At the r²SCAN level, rhombohedral Ti₃Be₂C₂N₂ in R3̄m shows a highest vibration at Γ, without the longitudinal shift of 769 cm⁻¹, a lowest optical vibration of 172 cm⁻¹ and a root-mean-square frequency of the vibrations of 488 cm⁻¹.
According to r²SCAN, LiTi4Si4 in Immm has a highest vibration at Γ, without the longitudinal shift of 585 cm⁻¹, a lowest optical vibration of 84 cm⁻¹ and a root-mean-square frequency of the vibrations of 305 cm⁻¹.
According to r2SCAN+rVV10, orthorhombic SnBrCl in Pnma has a highest vibration at Γ, without the longitudinal shift of 222 cm⁻¹, a strongest Raman line between 120 and 400 cm⁻¹ of 204 cm⁻¹, a scattering efficiency of the strongest Raman line between 120 and 400 cm⁻¹ of 705.0 10⁻⁹ per cm and steradian, a scattering efficiency of all the Raman lines between 120 and 400 cm⁻¹, longitudinal ones aside of 2027.0 10⁻⁹ per cm and steradian and a share of the strongest Raman line between 120 and 400 cm⁻¹ in the spectrum's area of 16 %.
According to r2SCAN+rVV10, SiOF2 in Pnma has a highest vibration at Γ, without the longitudinal shift of 1240 cm⁻¹, a frequency of the strongest Raman line of 505 cm⁻¹, a scattering efficiency of the strongest Raman line above 50 cm⁻¹ of 19.4 10⁻⁹ per cm and steradian, a scattering efficiency of all the Raman lines above 50 cm⁻¹, longitudinal ones aside of 50.5 10⁻⁹ per cm and steradian and a share of the strongest Raman line in the area of all above 50 cm⁻¹, longitudinal ones aside of 38 %.
At the r2SCAN+rVV10 level, monoclinic TiSnO₄ in C2/m shows a highest vibration at Γ, without the longitudinal shift of 824 cm⁻¹, a strongest Raman line between 120 and 400 cm⁻¹ of 314 cm⁻¹, a scattering efficiency of the strongest Raman line between 120 and 400 cm⁻¹ of 343.2 10⁻⁹ per cm and steradian, a scattering efficiency of all the Raman lines between 120 and 400 cm⁻¹, longitudinal ones aside of 569.1 10⁻⁹ per cm and steradian and a share of the strongest Raman line between 120 and 400 cm⁻¹ in the spectrum's area of 6 %.
At the r²SCAN level, rhombohedral KVF₆ (potassium hexafluorovanadate(V)) in R3̄ shows a highest vibration at Γ, without the longitudinal shift of 671 cm⁻¹, a strongest Raman line between 120 and 400 cm⁻¹ of 332 cm⁻¹, a scattering efficiency of the strongest Raman line between 120 and 400 cm⁻¹ of 75.2 10⁻⁹ per cm and steradian, a scattering efficiency of all the Raman lines between 120 and 400 cm⁻¹, longitudinal ones aside of 99.8 10⁻⁹ per cm and steradian and a share of the strongest Raman line between 120 and 400 cm⁻¹ in the spectrum's area of 26 %.
At the r2SCAN+rVV10 level, Sn2OF2 in C2/m shows a highest vibration at Γ, without the longitudinal shift of 638 cm⁻¹, a strongest Raman line between 120 and 400 cm⁻¹ of 208 cm⁻¹, a scattering efficiency of the strongest Raman line between 120 and 400 cm⁻¹ of 489.3 10⁻⁹ per cm and steradian, a scattering efficiency of all the Raman lines between 120 and 400 cm⁻¹, longitudinal ones aside of 1322.6 10⁻⁹ per cm and steradian and a share of the strongest Raman line between 120 and 400 cm⁻¹ in the spectrum's area of 22 %.
According to r²SCAN, cubic Y₃Pd₂₀Si₆ in Fm3̄m has a highest vibration at Γ, without the longitudinal shift of 373 cm⁻¹, a lowest optical vibration of 51 cm⁻¹ and a frequency of Y in step with its own copies of 133 cm⁻¹.
According to r2SCAN+rVV10, trigonal Li₂HfCl₆ (lithium hafnium chloride) in P3̄1m has a highest vibration at Γ, without the longitudinal shift of 333 cm⁻¹, a strongest Raman line between 120 and 400 cm⁻¹ of 331 cm⁻¹, a scattering efficiency of the strongest Raman line between 120 and 400 cm⁻¹ of 120.1 10⁻⁹ per cm and steradian, a scattering efficiency of all the Raman lines between 120 and 400 cm⁻¹, longitudinal ones aside of 337.7 10⁻⁹ per cm and steradian and a share of the strongest Raman line between 120 and 400 cm⁻¹ in the area of all above 50 cm⁻¹, longitudinal ones aside of 35 %.
At the r²SCAN level, tetragonal TlAu₂Te₂ in I4/mmm shows a highest vibration at Γ, without the longitudinal shift of 124 cm⁻¹, a lowest optical vibration of 27 cm⁻¹ and a frequency of Tl in step with its own copies of 28 cm⁻¹.
At the r2SCAN+D4 level, PoS2 in R-3m shows a highest vibration at Γ, without the longitudinal shift of 272 cm⁻¹, a frequency of the strongest Raman line of 272 cm⁻¹, a scattering efficiency of the strongest Raman line above 50 cm⁻¹ of 13128.4 10⁻⁹ per cm and steradian, a scattering efficiency of all the Raman lines above 50 cm⁻¹, longitudinal ones aside of 19267.2 10⁻⁹ per cm and steradian and a share of the strongest Raman line in the area of all above 50 cm⁻¹, longitudinal ones aside of 68 %.
According to r²SCAN, tetragonal CaGa₂Te₄ in I422 has a highest vibration at Γ, without the longitudinal shift of 236 cm⁻¹, a share of the strongest infrared line in the strength of all of 33 %, a strength of the strongest infrared line of 572 km/mol per formula unit and a strength per volume of all the infrared lines of 7.87 km/mol per Å³.
At the r²SCAN level, hexagonal TiNbB₄ in P6/mmm shows a highest vibration at Γ, without the longitudinal shift of 858 cm⁻¹, a lowest optical vibration of 241 cm⁻¹ and a root-mean-square frequency of the vibrations of 534 cm⁻¹.
According to r2SCAN+rVV10, tetragonal Cs₂SrSnBr₆ in I4/m has a highest vibration at Γ, without the longitudinal shift of 159 cm⁻¹, a frequency of the strongest Raman line of 68 cm⁻¹, a scattering efficiency of the strongest Raman line above 50 cm⁻¹ of 212.0 10⁻⁹ per cm and steradian, a scattering efficiency of all the Raman lines above 50 cm⁻¹, longitudinal ones aside of 378.6 10⁻⁹ per cm and steradian and a share of the strongest Raman line in the area of all above 50 cm⁻¹, longitudinal ones aside of 56 %.
According to r2SCAN+rVV10, AlOBr in Pca21 has a highest vibration at Γ, without the longitudinal shift of 758 cm⁻¹, a strongest Raman line between 120 and 400 cm⁻¹ of 168 cm⁻¹, a scattering efficiency of the strongest Raman line between 120 and 400 cm⁻¹ of 146.1 10⁻⁹ per cm and steradian, a scattering efficiency of all the Raman lines between 120 and 400 cm⁻¹, longitudinal ones aside of 173.9 10⁻⁹ per cm and steradian and a share of the strongest Raman line between 120 and 400 cm⁻¹ in the spectrum's area of 55 %.
At the r²SCAN level, TiMoB4 in Immm shows a highest vibration at Γ, without the longitudinal shift of 883 cm⁻¹, a lowest optical vibration of 214 cm⁻¹ and a root-mean-square frequency of the vibrations of 549 cm⁻¹.
At the r²SCAN level, LiY2Sn6 in Cmmm shows a highest vibration at Γ, without the longitudinal shift of 425 cm⁻¹, a lowest optical vibration of 33 cm⁻¹ and a frequency of Y in step with its own copies of 126 cm⁻¹.
At the r2SCAN+rVV10 level, cubic Ba₃PbCl₈ in Pm3̄m shows a highest vibration at Γ, without the longitudinal shift of 201 cm⁻¹, a strongest Raman line between 120 and 400 cm⁻¹ of 175 cm⁻¹, a scattering efficiency of the strongest Raman line between 120 and 400 cm⁻¹ of 245.5 10⁻⁹ per cm and steradian, a scattering efficiency of all the Raman lines between 120 and 400 cm⁻¹, longitudinal ones aside of 266.9 10⁻⁹ per cm and steradian and a share of the strongest Raman line between 120 and 400 cm⁻¹ in the spectrum's area of 78 %.
According to r2SCAN+rVV10, trigonal Ac₂Br₃ClF₂ in P3m1 has a highest vibration at Γ, without the longitudinal shift of 305 cm⁻¹, a strongest Raman line between 120 and 400 cm⁻¹ of 136 cm⁻¹, a scattering efficiency of the strongest Raman line between 120 and 400 cm⁻¹ of 43.9 10⁻⁹ per cm and steradian, a scattering efficiency of all the Raman lines between 120 and 400 cm⁻¹, longitudinal ones aside of 165.7 10⁻⁹ per cm and steradian and a share of the strongest Raman line between 120 and 400 cm⁻¹ in the spectrum's area of 21 %.
At the r²SCAN level, tetragonal BiAl₂S₄ in P4/nnc shows a highest vibration at Γ, without the longitudinal shift of 528 cm⁻¹, a strongest Raman line between 120 and 400 cm⁻¹ of 200 cm⁻¹, a scattering efficiency of the strongest Raman line between 120 and 400 cm⁻¹ of 950.6 10⁻⁹ per cm and steradian, a scattering efficiency of all the Raman lines between 120 and 400 cm⁻¹, longitudinal ones aside of 1636.8 10⁻⁹ per cm and steradian and a share of the strongest Raman line between 120 and 400 cm⁻¹ in the spectrum's area of 27 %.
According to r2SCAN+rVV10, TlSbF6 in R-3 has a highest vibration at Γ, without the longitudinal shift of 631 cm⁻¹, a scattering efficiency of the strongest Raman line between 120 and 400 cm⁻¹ of 26.3 10⁻⁹ per cm and steradian, a scattering efficiency of all the Raman lines between 120 and 400 cm⁻¹, longitudinal ones aside of 48.9 10⁻⁹ per cm and steradian and a share of the strongest Raman line between 120 and 400 cm⁻¹ in the spectrum's area of 10 %.
At the r²SCAN level, orthorhombic Ca₂BiVO₆ in Cmc2₁ shows a highest vibration at Γ, without the longitudinal shift of 859 cm⁻¹, a strongest Raman line between 700 and 1400 cm⁻¹ of 849 cm⁻¹, a scattering efficiency of the strongest Raman line between 700 and 1400 cm⁻¹ of 214.7 10⁻⁹ per cm and steradian, a scattering efficiency of all the Raman lines between 700 and 1400 cm⁻¹, longitudinal ones aside of 235.7 10⁻⁹ per cm and steradian and a share of the strongest Raman line between 700 and 1400 cm⁻¹ in the spectrum's area of 22 %.
According to r2SCAN+rVV10, low cristobalite (silica) has a highest vibration at Γ, without the longitudinal shift of 1181 cm⁻¹, a strongest Raman line between 120 and 400 cm⁻¹ of 244 cm⁻¹, a scattering efficiency of the strongest Raman line between 120 and 400 cm⁻¹ of 23.2 10⁻⁹ per cm and steradian, a scattering efficiency of all the Raman lines between 120 and 400 cm⁻¹, longitudinal ones aside of 31.2 10⁻⁹ per cm and steradian and a share of the strongest Raman line between 120 and 400 cm⁻¹ in the spectrum's area of 31 %. In the lab, SiO2 (P41212) shows a highest zone-centre phonon of 1196 cm⁻¹ (powder, infrared spectroscopy).
According to r²SCAN, rhombohedral Rb₃Co₂H₉ in R3m has a highest vibration at Γ, without the longitudinal shift of 1895 cm⁻¹, a frequency of the strongest infrared line of 1825 cm⁻¹, a share of the strongest infrared line in the strength of all of 25 %, a strength of the strongest infrared line of 1896 km/mol per formula unit and a strength per volume of all the infrared lines of 37.59 km/mol per Å³.